Q: What does phonons alone in r2SCAN, at 300 K give for Nb5B6 (Cmmm)?
A: The electronic mean free path ℓ at T = 300 K from r²SCAN, with any spin–orbit coupling correction included is 10.9 nm and the phonon contribution to the electrical resistivity at 300 K is 12.39 μΩ-cm.

Task: estimate the phonons alone in r2SCAN, at 300 K result for PrNi2B2C (I4/mmm).
Answer: electronic mean free path ℓ at T = 300 K from r²SCAN, with any spin–orbit coupling correction included 7.9 nm and phonon contribution to the electrical resistivity at 300 K 16.40 μΩ-cm
As measured, it has a resistivity of 33 μΩ cm (single crystal, in the basal plane, 295 K, dc four-probe).

Task: estimate the phonons alone in r2SCAN, at 300 K result for Y3Co2B2N3 (I4/mmm).
Answer: electronic mean free path ℓ at T = 300 K from r²SCAN, with any spin–orbit coupling correction included 17.7 nm and phonon contribution to the electrical resistivity at 300 K 23.19 μΩ-cm

Q: What does the Boltzmann equation for a metal (on r2SCAN's electron-phonon coupling, with PBEsol's spin-orbit correction) give for Ba2Ta5O9 (P4/mmm)?
A: The electronic mean free path ℓ at T = 300 K from r²SCAN, with any spin–orbit coupling correction included is 13.8 nm, the phonon contribution to the electrical resistivity at 300 K is 24.14 μΩ-cm, the 300 K resistivity of 8-nm-wide square nanowires from r2SCAN, corrected for spin-orbit interaction where applicable is 38.9 μΩ-cm, the Drude momentum relaxation time of electrons at 300 K in r2SCAN, with any spin-orbit coupling correction included is 20.8 fs, the resistivity along the most resistive direction divided by that along the least resistive (r²SCAN, any spin-orbit correction included) is 11.55 and the lowest principal value of ρ_e-ph at 300 K from r2SCAN with any correction for spin-orbit interaction is 16.79 μΩ-cm.

Task: estimate the the Boltzmann equation for a metal (on r2SCAN's electron-phonon coupling, with PBEsol's spin-orbit correction) result for TaGe2 (P6222).
Answer: electronic mean free path ℓ at T = 300 K from r²SCAN, with any spin–orbit coupling correction included 5.5 nm, ρ_ph(300 K) from r2SCAN with any SOC correction 43.52 μΩ-cm, 300 K resistivity of 8-nm-wide square nanowires from r2SCAN, corrected for spin-orbit interaction where applicable 56.6 μΩ-cm, Drude scattering time τ at 300 K 7.8 fs, resistivity along the most resistive direction divided by that along the least resistive (r²SCAN, any spin-orbit correction included) 1.08 and lowest principal value of ρ_e-ph at 300 K from r2SCAN with any correction for spin-orbit interaction 41.33 μΩ-cm

Q: What does phonons alone in r2SCAN, at 300 K give for Nd4ZnS3 (I4/mmm)?
A: The electronic mean free path ℓ at T = 300 K from r²SCAN, with any spin–orbit coupling correction included is 9.8 nm and the phonon contribution to the electrical resistivity at 300 K is 40.64 μΩ-cm.

Task: estimate the the Boltzmann equation for a metal (on r2SCAN's electron-phonon coupling, with PBEsol's spin-orbit correction) result for CrB-type TaB.
Answer: electronic mean free path ℓ at T = 300 K from r²SCAN, with any spin–orbit coupling correction included 16.5 nm, phonon contribution to the electrical resistivity at 300 K 11.14 μΩ-cm, 300 K resistivity of 8-nm-wide square nanowires from r2SCAN, corrected for spin-orbit interaction where applicable 26.0 μΩ-cm, Drude momentum relaxation time of electrons at 300 K in r2SCAN, with any spin-orbit coupling correction included 21.0 fs, resistivity along the most resistive direction divided by that along the least resistive (r²SCAN, any spin-orbit correction included) 1.48 and lowest principal value of ρ_e-ph at 300 K from r2SCAN with any correction for spin-orbit interaction 9.93 μΩ-cm
As measured, TaB (Cmcm) has a resistivity of 100 μΩ cm (293 K).

Q: What does phonons alone in r2SCAN, at 300 K give for Y2CuGaGe2 (Pmm2)?
A: The electronic mean free path ℓ at T = 300 K from r²SCAN, with any spin–orbit coupling correction included is 5.3 nm and the phonon contribution to the electrical resistivity at 300 K is 41.69 μΩ-cm.

Task: estimate the the Boltzmann equation for a metal (on r2SCAN's electron-phonon coupling, with PBEsol's spin-orbit correction) result for Sr2PdPt2 (Immm).
Answer: electronic mean free path ℓ at T = 300 K from r²SCAN, with any spin–orbit coupling correction included 15.4 nm, ρ_ph(300 K) from r2SCAN with any SOC correction 25.18 μΩ-cm, 300 K resistivity of 8-nm-wide square nanowires from r2SCAN, corrected for spin-orbit interaction where applicable 38.6 μΩ-cm, Drude momentum relaxation time of electrons at 300 K in r2SCAN, with any spin-orbit coupling correction included 21.1 fs, ratio of the resistivity along the least conductive direction to that along the most conductive 1.84 and phonon-limited resistivity along the most conductive direction at 300 K 20.84 μΩ-cm

Q: What does phonons alone in r2SCAN, at 300 K give for Ti6O (P-31c)?
A: The electronic mean free path ℓ at T = 300 K from r²SCAN, with any spin–orbit coupling correction included is 3.0 nm and the phonon contribution to the electrical resistivity at 300 K is 95.07 μΩ-cm.

Q: What does phonons alone in r2SCAN, at 300 K give for Pd8GaGe2 (Immm)?
A: The electronic mean free path ℓ at T = 300 K from r²SCAN, with any spin–orbit coupling correction included is 10.3 nm and the phonon contribution to the electrical resistivity at 300 K is 16.55 μΩ-cm.

Q: What does the Boltzmann equation for a metal (on r2SCAN's electron-phonon coupling, with PBEsol's spin-orbit correction) give for Y4HfN4 (I4/m)?
A: The electronic mean free path ℓ at T = 300 K from r²SCAN, with any spin–orbit coupling correction included is 4.7 nm, the ρ_ph(300 K) from r2SCAN with any SOC correction is 47.82 μΩ-cm, the 300 K resistivity of 8-nm-wide square nanowires from r2SCAN, corrected for spin-orbit interaction where applicable is 60.7 μΩ-cm, the Drude momentum relaxation time of electrons at 300 K in r2SCAN, with any spin-orbit coupling correction included is 8.8 fs, the resistivity along the most resistive direction divided by that along the least resistive (r²SCAN, any spin-orbit correction included) is 1.03 and the lowest principal value of ρ_e-ph at 300 K from r2SCAN with any correction for spin-orbit interaction is 47.33 μΩ-cm.

Task: estimate the phonons alone in r2SCAN, at 300 K result for BaNb7O9 (P4/mmm).
Answer: electronic mean free path ℓ at T = 300 K from r²SCAN, with any spin–orbit coupling correction included 8.9 nm and phonon contribution to the electrical resistivity at 300 K 35.45 μΩ-cm

Task: estimate the phonons alone in r2SCAN, at 300 K result for CaPdZn (Pnma).
Answer: electronic mean free path ℓ at T = 300 K from r²SCAN, with any spin–orbit coupling correction included 14.1 nm and phonon contribution to the electrical resistivity at 300 K 11.10 μΩ-cm

Task: estimate the phonons alone in r2SCAN, at 300 K result for Ti3TcRh2 (P4/mmm).
Answer: electronic mean free path ℓ at T = 300 K from r²SCAN, with any spin–orbit coupling correction included 5.5 nm and phonon contribution to the electrical resistivity at 300 K 25.48 μΩ-cm

Task: estimate the the Boltzmann equation for a metal (on r2SCAN's electron-phonon coupling, with PBEsol's spin-orbit correction) result for LaSn2 (Cmmm).
Answer: electronic mean free path ℓ at T = 300 K from r²SCAN, with any spin–orbit coupling correction included 5.0 nm, phonon contribution to the electrical resistivity at 300 K 43.50 μΩ-cm, 300 K resistivity of 8-nm-wide square nanowires from r2SCAN, corrected for spin-orbit interaction where applicable 50.2 μΩ-cm, Drude momentum relaxation time of electrons at 300 K in r2SCAN, with any spin-orbit coupling correction included 7.3 fs, resistivity along the most resistive direction divided by that along the least resistive (r²SCAN, any spin-orbit correction included) 1.99 and lowest principal value of ρ_e-ph at 300 K from r2SCAN with any correction for spin-orbit interaction 32.50 μΩ-cm

Task: estimate the the Boltzmann equation for a metal (on r2SCAN's electron-phonon coupling, with PBEsol's spin-orbit correction) result for Hf2Ag (I4/mmm).
Answer: electronic mean free path ℓ at T = 300 K from r²SCAN, with any spin–orbit coupling correction included 12.0 nm, ρ_ph(300 K) from r2SCAN with any SOC correction 19.89 μΩ-cm, 300 K resistivity of 8-nm-wide square nanowires from r2SCAN, corrected for spin-orbit interaction where applicable 44.0 μΩ-cm, Drude momentum relaxation time of electrons at 300 K in r2SCAN, with any spin-orbit coupling correction included 20.0 fs, ratio of the resistivity along the least conductive direction to that along the most conductive 1.12 and phonon-limited resistivity along the most conductive direction at 300 K 19.16 μΩ-cm

Q: What does phonons alone in r2SCAN, at 300 K give for perovskite LaPdO3?
A: The electronic mean free path ℓ at T = 300 K from r²SCAN, with any spin–orbit coupling correction included is 1.4 nm and the phonon contribution to the electrical resistivity at 300 K is 143.90 μΩ-cm.

Q: What does the Boltzmann equation for a metal (on r2SCAN's electron-phonon coupling, with PBEsol's spin-orbit correction) give for Nb3Sb (Pm-3n)?
A: The electronic mean free path ℓ at T = 300 K from r²SCAN, with any spin–orbit coupling correction included is 5.0 nm, the ρ_ph(300 K) from r2SCAN with any SOC correction is 74.01 μΩ-cm, the 300 K resistivity of 8-nm-wide square nanowires from r2SCAN, corrected for spin-orbit interaction where applicable is 103.7 μΩ-cm, the Drude momentum relaxation time of electrons at 300 K in r2SCAN, with any spin-orbit coupling correction included is 12.7 fs, the resistivity along the most resistive direction divided by that along the least resistive (r²SCAN, any spin-orbit correction included) is 1.00 and the lowest principal value of ρ_e-ph at 300 K from r2SCAN with any correction for spin-orbit interaction is 74.01 μΩ-cm.

Task: estimate the phonons alone in r2SCAN, at 300 K result for Y2Al (Pnma).
Answer: electronic mean free path ℓ at T = 300 K from r²SCAN, with any spin–orbit coupling correction included 2.5 nm and ρ_ph(300 K) from r2SCAN with any SOC correction 107.33 μΩ-cm

Task: estimate the phonons alone in r2SCAN, at 300 K result for antiperovskite Nd3InN (Pm-3m).
Answer: electronic mean free path ℓ at T = 300 K from r²SCAN, with any spin–orbit coupling correction included 8.7 nm and phonon contribution to the electrical resistivity at 300 K 31.17 μΩ-cm

Task: estimate the phonons alone in r2SCAN, at 300 K result for Na2Sr3Pd (Cmmm).
Answer: electronic mean free path ℓ at T = 300 K from r²SCAN, with any spin–orbit coupling correction included 18.0 nm and ρ_ph(300 K) from r2SCAN with any SOC correction 15.75 μΩ-cm

Task: estimate the phonons alone in r2SCAN, at 300 K result for CaCu4P2 (P4_2/mnm).
Answer: electronic mean free path ℓ at T = 300 K from r²SCAN, with any spin–orbit coupling correction included 20.0 nm and phonon contribution to the electrical resistivity at 300 K 16.86 μΩ-cm

Q: What does phonons alone in r2SCAN, at 300 K give for Ti3GaO (Cmcm)?
A: The electronic mean free path ℓ at T = 300 K from r²SCAN, with any spin–orbit coupling correction included is 2.8 nm and the ρ_ph(300 K) from r2SCAN with any SOC correction is 54.62 μΩ-cm.